{"formula": "nickel(II) metavanadate (NiV2O6)", "sg": "#38", "xc": "r2SCAN+U", "cell volume per atom [Å³/atom]": 14.4, "measured": "NiV2O6 (P-1): volume 10.88 Å³/atom (diffraction)"}
{"formula": "KAcC2N4", "sg": "#97", "xc": "r2SCAN meta-GGA", "cell volume per atom [Å³/atom]": 14.6}
{"formula": "EuLiSiO4", "sg": "#14", "xc": "r2SCAN meta-GGA", "cell volume per atom [Å³/atom]": 12.4}
{"formula": "Ga6InAg2", "sg": "#12", "xc": "r2SCAN meta-GGA", "cell volume per atom [Å³/atom]": 19.3}